FeCo3Au3 [Cm] | HISS | computed electronic band gap 0.00 eV
ordered Ta1.5Nb0.5O5 [P1], +3% uniaxial deformation along [100] | DD-RSH-CAM | computed electronic band gap 5.22 eV
LaLuSc2Se6 [P3m1], -4.5% [1-100] uniaxial strain, lateral dimensions fixed | rev-vdW-DF2 | computed electronic band gap 0.62 eV
Mo4Cu3 [Fmmm], using the Mo4Ag3 cell parameters | HSE06 | computed electronic band gap 0.00 eV
CuGeBi2 [I-42d] | HSE06 | computed electronic band gap 0.00 eV
Zr2Mn3Al [R-3m], at 5 GPa | r2SCAN | computed electronic band gap 0.00 eV
Fe5Sn [P4/mmm] | HSE06 | computed electronic band gap 0.00 eV
VPt4Ge3 [I4/mmm] | LDA | computed electronic band gap 0.00 eV
Mo3Ru3AgAl [Pmm2], [010]–[001] shear strain: +4.5% | PBEsol | computed electronic band gap 0.00 eV
Cs2AgSnBr5Cl [I4mm] | HSE06 | computed electronic band gap 0.00 eV
Sb2S2Se [R-3m] | LDA | computed electronic band gap 0.36 eV [experimental value: Sb2S2Se (alloy, Pnma): band gap = 1.42 eV (film, optical transmission)]
tritin tetraoxide [P2_1/c], -1.5% uniaxial deformation along [001] | AK13 | computed electronic band gap 2.56 eV [experimental value: Sn3O4 (P21/c): band gap = 2.61 eV (nanostructure, diffuse reflectance)]
ordered Ta0.5Nb0.5C [P-6m2], at 20 GPa | WC | computed electronic band gap 0.00 eV
Ti3B2O [C2/m] | HSE06 | computed electronic band gap 0.00 eV
SrN6 [P21/m] | revM11 | computed electronic band gap 10.35 eV
Pt2Ge2SSe3 [I4/mmm], at 4 GPa | LDA | computed electronic band gap 0.00 eV